Computed values

compound & symmetry & case & theory & result & expt. \\
\hline
ordered PbS₀.₅Se₀.₅ & I-42d & - & DFT-HSE06 & volume 38 Å³/atom & - \\
ZrMo₂Se₈ & P-3m1 & - & r²SCAN+D3(BJ) & hole mass (harmonic mean over directions) 0.504 m_e & - \\
KTlLi₄Nb₂S₈ & Pm & - & vdW-DF-C09 & hole mass (harmonic mean over directions) 1.542 m_e & - \\
LaYTl₂Te₃S & Pm & - & DFT-r2SCAN & mean electronic relative permittivity 7.872; long-wavelength refractive index (mean over directions) 2.806 & - \\
SrRhGe3 & I4mm & at 5 GPa & DFT-r2SCAN & volume 19 Å³/atom & - \\
CuAlSTe & Cc & +2% biaxial strain in the (001) plane & DFT-r2SCAN & theoretical smallest direct gap 1.734 eV & - \\
InAl₂NSb₂ & Imm2 & - & PET-MAD-S 1.6 (machine-learned potential) & lowest optical phonon at the zone centre (negative if imaginary) 71.91 cm⁻¹ & - \\
Ti₂ZnAl₃ & Cmmm & - & PET-OMat-S (machine-learned potential) & formation energy -0.4 eV/atom & - \\
InAl2AsBi2 & P3m1 & - & DFT-r2SCAN & volume 31 Å³/atom & - \\
Na₅Ge₂ & R-3m & - & DFT (LDA) & volume 22 Å³/atom & - \\
RbNaZn2P2 & P-3m1 & - & GW (G0W0 from HSE06) & theoretical band gap 1.8 eV & - \\
CsCl-type burnt lime & - & - & OFR2 & volume 12 Å³/atom & CaO (Fm-3m): volume 13.91 Å³/atom (diffraction) \\